At the DFT (r2SCAN) level, Rh2As (Fm-3m) shows a room-temperature resistivity of 5 μΩ-cm.
At the SevenNet-l3i5 (machine-learned potential) level, MgO2S6Zn7 (P3m1) shows an elastic Debye temperature θD of 336.1 K.
At the DFT (PBEsol) level, ILaO4Sb2 (P4/mmm) shows a volume per atom of 18 Å³ per atom.
At the DFT (r2SCAN) level, AlAuMgPt (F-43m) (same cell size and shape as MgRhPtAl) shows a room-temperature resistivity of 6 μΩ-cm.
According to DFT (PBEsol), IrSi2 (P-62m) has a DOS near EF (about ±0.2 eV) of 0.545 states/eV per atom.
According to DFT (r2SCAN), BCMo2 (Amm2) has a ρ_calc of 8.861 g/cm3, an average nearest-neighbor distance ⟨dNN⟩ of 2.040 Å, a lattice parameter a of 2.920 Å, a unit-cell edge length b of 3.415 Å, a c of 8.070 Å and a mean distance d_avg of the 7 nearest atoms from the Mo site of 2.360 Å. As measured, BCMo2 (Cmcm) has a density of 8.74 g/cm³ (from unit cell).
At the DFT (PBEsol) level, Ba2PbV6O18 (C222) shows a Hill shear modulus of 21.21 GPa, a Young's modulus E in the Hill approximation of 56.55 GPa, a highest phonon frequency at q = 0 for the cell used in the calculation of 979.1 cm^-1, a polycrystalline Poisson's ratio ν (Hill average) of 0.333, a polycrystalline longitudinal sound velocity of 4.409 km s⁻¹ and a polycrystalline transverse sound velocity of 2.205 km s⁻¹.
According to optB88-vdW, BiVO4 (C2) has a volume per atom of 15 Å³ per atom. In experiments on BiVO4 (Pbcn), the volume is 13.44 Å³/atom (diffraction).
At the AM05 level, BiTiZn (I4/mmm) shows a volume per atom of 20 Å³ per atom.
According to HSE03+SOC, CoSiTa4 (I422) (uniaxially strained by -0.8% along [110]) has a calculated energy gap of 0.0 eV.
According to r2SCAN+rVV10, Cu2Al (I4/mmm) has a calculated energy gap of 0.0 eV.
According to MACE-MPA-0 (machine-learned potential), InN2Y (I-42d) has an incompressibility of 101 GPa.